DFT results

tetragonal TiNbCu2Ga4 [I4/mmm, tetragonal] was studied in r2SCAN+rVV10, where its net magnetization equals 0.00 μB per atom. trigonal CsHg2Cl5 [P31m, trigonal] was studied in r2SCAN+rVV10 (remark: without LO-TO splitting), where its highest Γ-point phonon frequency equals 292 cm⁻¹. rhombohedral Bi2CdPdO6 [R3, rhombohedral] was studied in vdW-DF3-opt2, at 0 K, by one route, where its Ps equals 77.7 μC cm⁻². cubic SrRuZnH6 [F-43m, cubic] was studied in r2SCAN, where its heat of formation equals -0.26 eV/atom. tetragonal LaCoSi3 [I4mm, tetragonal] was studied in PBEsol, where its ω_log equals 25.2 meV, its clean-limit London penetration depth equals 61 nm, its superconducting coherence length in the clean limit equals 2612 nm and its λep⟨(ħω)²⟩ equals 319 meV². Experiment gives SnWO4 (Pnna) a volume of 13.65 Å³/atom (diffraction). monoclinic SnWO4 [Cc, monoclinic] was studied in r2SCAN, where its volume equals 13.8 Å³ per atom. monoclinic ZnAl2As4 [P21, monoclinic] (temperature: 300, bands: hse06, carriers: holes, doping: 19) was studied in AMSET (r2SCAN's bands fitted to HSE06's, with spin-orbit coupling), where its thermoelectric power from AMSET for 10¹⁹ holes/cm³ at 300 K equals 295 μV/K. Within r2SCAN, trigonal SnNb2O6 [P-3, trigonal] is found to have a density of 5.28 g/cm³, a decomposition energy (negative if stable) of 86 meV per atom and a cohesive energy of 6.19 eV/atom. monoclinic ordered NaBr0.5Cl2.5 [C2/m, monoclinic] was studied in r2SCAN, where its ε_elec from r2SCAN equals 3.32. Within derived from perturbation theory for the dielectric response (r2SCAN), monoclinic SbSeI [C2/m, monoclinic] is found to have an in-plane optical anisotropy Δn of 0.479. Within r2SCAN, orthorhombic Cs2InF5 [Cmmm, orthorhombic] is found to have a heat of formation of -2.95 eV/atom. Within r2SCAN+rVV10, KCu2Sb4 [Fddd] is found to have a volume of 28.6 Å³ per atom.